Simulation summary

Calculations on In_Si (site 1 of 5) in ordered WGe0.25Si1.75 in Amm2 (substituted fraction x = 1/21) with r2SCAN yield a near-Fermi-level density of states (DOS, window half-width ≈ 0.4 eV) of 0.175 states/eV per atom.
Calculations on MnFe3 in Pm-3m with PBEsol (remark: doubtful) yield an E_f of 0.0 eV/atom.
With rev-vdW-DF2, we obtain for alpha-SrSi2 a computed HOMO-LUMO energy gap ΔEHL of 0.000 eV.
With PBE, we obtain for MgTiAgTl in F-43m a Fermi-level density of states of 0.703 states/eV per atom.
With PBEsol, we obtain for C_N (site 4 of 6) in Y3ScIn4Al4N12 in P3m1 (substituted fraction x = 1/12) (remark: doubtful) a M_tot per cell of 0.458 Bohr magnetons and a maximum site-projected spin moment of 0.155 Bohr magnetons.
Calculations on BAl2InSb2As2 in Amm2 with PBEsol yield a V/N of 24 Å^3/atom.
With optB88-vdW, we obtain for the (010) surface of Ti3CN2 in Immm (4.2 Å thick) a near-Fermi-level density of states (DOS, window half-width ≈ 0.2 eV) of 0.445 states/eV per atom.
Calculations on the (010) surface of TiSi in Cmmm (12.7 Å thick) with PBE yield a mean distance to the closest neighbouring atom of 2.635 Å, a film thickness measured between the outermost atomic centers of 10.66 Å and a smallest interatomic separation of 2.634 Å.
With PBEsol, we obtain for Fe6CoNiB8 in Pm an average bond length from Ni to its 7 closest atoms of 2.123 Å and an average bond length from Co to its 7 closest atoms of 2.099 Å.
Calculations on the (010) surface of ordered WGe0.5Si1.5 in Amm2 (6.9 Å thick) with PBE yield an electron work function of 4.3 eV.
With PBE, we obtain for the (10-10) surface of Li3YBi2 in P-3m1 (12.1 Å thick) a mean distance to the closest neighbouring atom of 2.859 Å, a film thickness measured between the outermost atomic centers of 11.11 Å and a smallest interatomic separation of 2.779 Å.
With PBEsol, we obtain for NbSnS4 in P2/m a near-Fermi-level density of states (DOS, window half-width ≈ 0.2 eV) of 0.434 states/eV per atom.
Calculations on V_Hf^0 in ordered Hf0.5Zr0.5N in P-6m2 (36-atom cell, μi = μi(pure element)) with PBE yield a defect formation energy of 3.7 eV.
With r2SCAN, we obtain for the (001) surface of TaNb2Al9 in Immm (17.2 Å thick) an electron work function of 4.4 eV.
Experiment gives PbF2 (phase not stated) a band gap of 5.8 eV (300 K). Calculations on α-PbF2 in Pnma with r2SCAN yield a computed electronic band gap of 4.8 eV.
Measurements on bulk W0.5Mo0.5S2 (alloy, P63/mmc) find a smallest direct gap of 1.92 eV (80 K, reflectance). With r2SCAN+rVV10, we obtain for a nanosheet of ordered W0.5Mo0.5S2 in Pmmn (1L nanosheet) a computed Eg^dir of 1.926 eV.